DFT results

Compound, Symmetry, Theory, Magnetic moment [μB/atom], experimental value
Gd2NiMnO6, P21/c, PBE, 0.90, "saturation moment per atom = 1.89 μB (monoclinic double perovskite P21/n, ceramic, 2 K, SQUID-VSM isothermal magnetisation)"
TiWFe2B2, P-62m, r2SCAN, 0.11, -